In the lab, KBiS2 (R-3m) shows a band gap of 1.55 eV (powder, diffuse reflectance). When KBiS2 (Fd-3m) is calculated with G0W0 with spin-orbit coupling, the calculated E$_{g}$ is 1.86 eV.
When CdS$_{2}$ (Pbca, #61) is calculated with r2SCAN+rVV10, the density is 4.61 g/cm3, the signed distance to the hull of all other phases (positive above) is 39 meV per atom and the cohesion energy is 2.98 eV/atom.
We ran DFT-r2SCAN on Sr2Ir3Ga (R-3m) and found that its net spin moment is 0.00 Bohr magnetons per atom.
When Ca$_{16}$HgTi$_{15}$O$_{48}$ (P$\bar{1}$, #2) is calculated with r2SCANh, the ΔE$_{f}$ is -3.31 eV/atom.
We ran r2SCAN+rVV10 on ZnBe2O3 (Imm2) and found that its net spin moment is 0.00 Bohr magnetons per atom.
When the (001) surface of LaBi11AuTa3O28 (P1) is calculated with DFT-r2SCAN, the surface energy σ is 0.59 J/m2.
We ran DFT-r2SCAN on CsPr$_{3}$Ru$_{4}$Ir$_{4}$Sn$_{2}$Si$_{6}$ (P$\bar{4}$m2, #115) and found that its volume per atom is 20.3 A^3/atom.
We ran DFT-r2SCAN on the (0001) surface of LiCuMgSe$_{2}$ (P3m1, #156) and found that its surface energy σ is 0.39 J/m2.
When W$_{4}$As (P4/nmm, #129) is calculated with DFT-r2SCAN, the bulk modulus B$_{0}$ is 104 GPa.
We ran r2SCAN+rVV10 on Mg$_{3}$Zr$_{2}$Bi$_{3}$ (P6$_{3}$/mcm, #193) and found that its volume per atom is 25.2 A^3/atom.
When the (201) surface of Na$_{2}$LiBa$_{4}$AgTe$_{4}$F$_{4}$ (P222, #16) is calculated with r2SCAN+rVV10, the surface energy σ is 0.66 J/m2.
We ran a learned potential, on slabs that it relaxed and DFT didn't on CsHf$_{12}$Sb$_{6}$P$_{6}$Te$_{3}$ (P31m, #157) and found that its area-weighted surface energy of the Wulff shape (MLIP-relaxed slabs, no DFT relaxation) is 0.49 J/m2, its area fraction of the dominant facet family in the Wulff shape (MLIP-relaxed slabs, no DFT relaxation) is 67 %, its Wulff shape flatness (MLIP-relaxed slabs, no DFT relaxation) is 4, its elongation of the Wulff polyhedron based on surface slabs relaxed by a machine-learned force field instead of DFT is 1 and its sphericity of the equilibrium crystal shape from slabs relaxed with a machine-learning potential rather than DFT is 0.67.
When SrBeBiH (P$\bar{3}$m1, #164) (elements: metals) is calculated with DFT-r2SCAN (remark: another defect is cheaper), the ΔE for the lowest-energy site swap of two unlike atoms is 4.16 eV.
We ran DFT-HSE06 on Y$_{2}$Be$_{2}$O$_{5}$ (C2/c, #15) and found that its calculated direct band gap is 6.00 eV.
When Sc$_{6}$V$_{24}$C$_{25}$ (P4/m, #83) is calculated with DFT-r2SCAN, the modulus of rigidity is 164 GPa and the Young's modulus is 399 GPa.
When SrLaMnAlO6 (F-43m) is calculated with r2SCAN+rVV10, the volume per atom is 10.8 A^3/atom.
We ran DFT-r2SCAN on TaCo$_{2}$Ru (P4/mmm, #123) and found that its ΔE$_{f}$ is -0.15 eV/atom.
When ScGeSb (P4/nmm, #129) is calculated with DFT-r2SCAN, the net spin moment is 0.00 Bohr magnetons per atom.
When Bi$_{3}$AsSe$_{3}$ (P2$_{1}$/m, #11) is calculated with r2SCAN+rVV10, the volume per atom is 29.6 A^3/atom.
We ran r2SCAN+D4 on Sc2CI2 (P-3m1) and found that its calculated direct band gap is 1.42 eV.
We ran HSEsol on TlAg$_{4}$Zn$_{8}$Al$_{3}$Te$_{16}$ (P$\bar{4}$m2, #115) and found that its calculated E$_{g}$ is 1.51 eV.
When ZnBeSi$_{2}$N$_{4}$ (Pc, #7) is calculated with r2SCAN+rVV10, the density is 4.19 g/cm3, the signed distance to the hull of all other phases (positive above) is 30 meV per atom and the cohesion energy is 5.51 eV/atom.
We ran r2SCAN+D4 on stibnite-type BiSbSe$_{3}$ and found that its area-weighted mean surface energy from the Wulff construction is 0.29 J/m2, its Wulff area fraction of the main facet family is 33 %, its equilibrium morphology flatness is 1.72, its Wulff shape elongation is 1.13, its equilibrium crystal shape (ECS) sphericity Ψ is 0.85 and its E$_{form}$ (5 nm NP) is -0.284 eV/atom.
We ran DFT-r2SCAN on chalcopyrite cadmium germanium diarsenide and found that its net spin moment is 0.00 Bohr magnetons per atom.